First-principles data

[r²SCAN] trigonal Cu3O (No. 162) (remark: without LO-TO splitting): highest zone-center phonon = 437 cm-1
[PET-OMat-S+D3(BJ) (machine-learned potential)] 2H-Se2W (No. 194), at 1.5 gigapascals: mean lattice thermal conductivity at 300 K = 35.52 W/(m K), lattice thermal conductivity across the c axis at 300 K = 51.05 W/(m K), lattice thermal conductivity along the c axis at 300 K = 4.466 W/(m K), mean lattice thermal conductivity at 300 K with a single isotope of each element = 39.02 W/(m K) [observed: Se2W (P63/mmc) at ambient pressure: thermal conductivity = 2 W/(m K) (along c, bulk), thermal conductivity = 40 W/(m K) (in the basal plane, 295 K, time-domain thermoreflectance), thermal conductivity = 2.45 W/(m K) (along c, 295 K, time-domain thermoreflectance)]
[PBEsol0] rhombohedral Al4C3 (R-3m), +3.6% shear strain between [0001] and [11-20]: calculated smallest direct gap = 3.545 eV, energy relative to the unstrained cell = 5.346 meV/atom, shear stress = 4.213 GPa
[r²SCAN] tetragonal AgGaO2 (No. 122), ε = +2.4% along [110], all other strain components zero: energy relative to the unstrained cell = 3.989 meV/atom, uniaxial stress, positive in tension = 3.807 GPa
[r2SCANh] tetragonal ordered Mg0.5Hg0.5SnAs2 (No. 82): calculated band gap = 0.51 eV
[GGA-PBEsol] HfTa (Fd-3m), on the lattice of HfW: density of states within about 0.2 eV of the Fermi level = 1.469 states/eV per atom, mean Fermi velocity = 4.727 10⁵ m/s
[GGA-PBEsol] orthorhombic B4Co5IrSc2 (No. 65): formation energy = -0.62 eV/atom
[MS0] triclinic AuInTe2 (No. 1), (001) biaxial strain, ε = -0.8%: calculated smallest direct gap = 1.201 eV
[r²SCAN] A15 PtV3, (001) biaxial strain, ε = +0.8%: calculated band gap = 0.00 eV [observed: unstrained PtV3 (Pm-3n): band gap = 0 eV (a metal, no gap)]
[r2SCAN+D3(BJ)] trigonal ClIrTe (No. 156): lattice constant a = 3.740 Å, lattice constant c = 5.887 Å, density = 8.271 g/cm³, mean distance to the nearest neighbour = 2.569 Å
[PET-OMat-S (machine-learned potential)] tetragonal Ag2Rh5 (No. 139), +2% uniaxial strain parallel to [001]: volume = 15.2 Å³/atom
[r²SCAN] tetragonal ordered SrS0.2Se0.8 (No. 139): hole mass (harmonic mean over directions) = 0.495 m_e
[PET-OMAD-S (machine-learned potential)] orthorhombic Ge2NbO6Sc (No. 38): volume = 13.4 Å³/atom
[AM05] tetragonal Au2Ti (No. 139), (100) biaxial strain, ε = -1.2%: magnetic moment = 0.07 μB/atom
[PET-MAD-S 1.6 (machine-learned potential)] tetragonal Br2Cl4Fr2LiSc (No. 139) (remark: without LO-TO splitting): highest zone-center phonon = 280 cm-1
[HSE] tetragonal InSc (No. 123): volume = 22.4 Å³/atom
[r²SCAN] CdCN2 (R-3m), +1.5% biaxial strain in the (11-20) plane: calculated smallest direct gap = 2.702 eV
[GGA-PBEsol] tetragonal AgPt (No. 129), in the RuPt lattice: resistivity at 300 K = 6.8 μΩ cm
[r2SCAN+SOC] W2GeC (P63/mmc): volume = 13.3 Å³/atom
[Tersoff (force field)] tetragonal CSi3 (No. 115), (001) biaxial strain, ε = +0.8% (remark: doubtful: it relaxed to a cell whose proportions differ from the given one's by over 8%): energy relative to the unstrained cell = 0.931 meV/atom, mean in-plane stress, positive in tension = 1.304 GPa
[GGA-PBEsol] LaGaSe2 (P21) (remark: without LO-TO splitting): highest zone-center phonon = 222 cm-1
[TASK] tetragonal BeHgP4Si2 (No. 82): electron effective mass = 0.34 m_e
[ωB97X] rhombohedral GeLu2MgO6 (No. 148): calculated smallest direct gap = 11.46 eV
[MACE-MPA-0 (machine-learned potential)] monoclinic ordered Rb0.5Na0.5O3 (No. 12) (remark: doubtful: it relaxed to a cell whose proportions differ from the given one's by over 8%): formation energy = -0.81 eV/atom
[EAM (force field)] orthorhombic AuCu (No. 51): energy relative to the I41/amd structure = 1.89 meV/atom
[GGA-PBEsol] CdZnS2 (R3m): volume = 21.9 Å³/atom
[PBE0] rhombohedral CLiN (No. 160): calculated band gap = 7.35 eV
[GGA-PBEsol] TiSnS2Te2 (C2) (remark: without LO-TO splitting): highest zone-center phonon = 434 cm-1
[GGA-PBEsol] orthorhombic Au4CuSi (No. 65): formation energy = -0.01 eV/atom
[DFT-LDA] K2CdCl4 (C2/m) (remark: doubtful: it relaxed to a cell whose proportions differ from the given one's by over 8%): transverse speed of sound in a polycrystal = 2.138 km/s, elastic Debye temperature = 243.6 K
[r²SCAN] Sc2In2S (R-3m), -1.5% uniaxial strain along [11-20] (remark: without LO-TO splitting): highest zone-center phonon = 363 cm-1
[MACE-MPA-0 (machine-learned potential)] Al2CO (R-3m), +2% biaxial strain in the (11-20) plane (remark: without LO-TO splitting): highest zone-center phonon = 633 cm-1